NaCl-type LiH / LAK / calculated electronic band gap 3.95 eV
monoclinic MoTe2, sheet, 1 layer / PBE+D3(BJ) / calculated electronic band gap 0.00 eV; vs experimental value: MoTe2 (1T', P21/m): optical gap 0.06 eV (monolayer, mechanically exfoliated, approximate, FTIR absorption)
ZrTiO4 [Pc] / HSEsol / calculated electronic band gap 4.45 eV; vs experimental value: ZrTiO4 (alloy, Pbcn): band gap 3.65 eV (diffuse reflectance at room temperature)
KInTe2 [I4/mcm] / HSE03 / calculated electronic band gap 1.55 eV
PtNiGeSi (100) surface [Pmn2_1], 8.7 Å film / GGA-PBE / calculated electronic band gap 0.00 eV
2H delafossite CuInO2 / r2SCAN+rVV10 / calculated electronic band gap 0.68 eV
W2GeSi3 (010) surface [Amm2], 9.2 Å film / GGA-PBEsol / calculated electronic band gap 0.00 eV
RbAgHfTe3 [P2_1/m] / LAK / calculated electronic band gap 0.44 eV
zinc-blende InP (110) surface, 12.6 Å film / HSE06@PBE / calculated electronic band gap 1.57 eV; vs experimental value: bulk InP (F-43m): band gap 1.42 eV (Varshni fit to 0 K)
BN [Fmm2], sheet, 5 layers / LDA / calculated electronic band gap 4.16 eV; vs experimental value: BN (hexagonal, P63/mmc): band gap 5.9 eV (monolayer, 298 K, approximate value)
Sr2ZrTiO6 [Fm-3m] / GGA-PBE / calculated electronic band gap 2.49 eV
K6ZnSe4 [P6_3mc] / PBE0 / calculated electronic band gap 3.21 eV
SnGeSeTe [P21/m], sheet, 2 layers / HSE06@PBE / calculated electronic band gap 1.06 eV
RbNaF2 (110) surface [P4/mmm], 13.2 Å film / r²SCAN / calculated electronic band gap 5.35 eV
cubic PbF2 / HSE06@PBE / calculated electronic band gap 5.66 eV; vs experimental value: band gap 5.84 eV (298 K, reflectance)
ZnSiCS, (11-20) film, about 8 Å thick (on the ordered crystal's own axes), with O for the outermost S / GGA-PBEsol / calculated electronic band gap 0.49 eV
Cs3RbPd2Bi2As2 [Amm2] / HSE06@PBE / calculated electronic band gap 1.07 eV
YScN2 (110) surface [P4/mmm], 11.7 Å film / HSE / calculated electronic band gap 0.99 eV
Ru2GeSi [P2_1] / LDA (remark: doubtful: the gap is so narrow that the bands may be crossed or inverted) / calculated electronic band gap 0.11 eV; vs experimental value: RuSi0.5Ge0.5 (alloy, P213): band gap 0.2 eV (electrical transport)
beta-Ge3N4 [P63/m], (0001) surface, 4.7 Å film / HSE / calculated electronic band gap 1.31 eV
Ga2AlSb3 (010) surface [Imm2], 19.5 Å film / PBE0@PBE / calculated electronic band gap 1.72 eV
Ga2PAs (11-20) surface [P3m1], 7.8 Å film / LDA / calculated electronic band gap 1.46 eV; vs experimental value: bulk Ga2PAs (alloy, F-43m): band gap 2.0 eV (300 K)
CdMnCl4 [C2/m], sheet, 2 layers / rev-vdW-DF2 / calculated electronic band gap 1.84 eV
AuIn4 [Ccce], (110) surface, 11.1 Å film / GGA-PBEsol / calculated electronic band gap 0.00 eV
Rh3Ni2 (100) surface [C2/m], 3.8 Å film / GGA-PBE / calculated electronic band gap 0.00 eV
InGaP2 [Pmn21], (100) surface, 6.0 Å film / HSE06@PBE / calculated electronic band gap 1.77 eV; vs experimental value: bulk Ga0.5In0.5P (alloy, F-43m): band gap 1.92 eV (298 K, totally disordered alloy, near 1:1 Ga:In)
BaPbTi2O6 [Pmm2] / GGA-PBE / calculated electronic band gap 2.16 eV
NiAs-type IrSn (11-20) surface, 4.0 Å film / GGA-PBEsol / calculated electronic band gap 0.00 eV
Ni3Al4 [C2/m], (001) surface, 13.6 Å film / AM05 / calculated electronic band gap 0.00 eV
Ge4SnSiN8 [R3m] / HSE06@PBE / calculated electronic band gap 2.73 eV
CoNiSi4 (11-20) surface [R-3m], 9.4 Å film / GGA-PBEsol / calculated electronic band gap 0.00 eV
Sr2TiSnO6 [P4/mmm] / r²SCAN / calculated electronic band gap 3.32 eV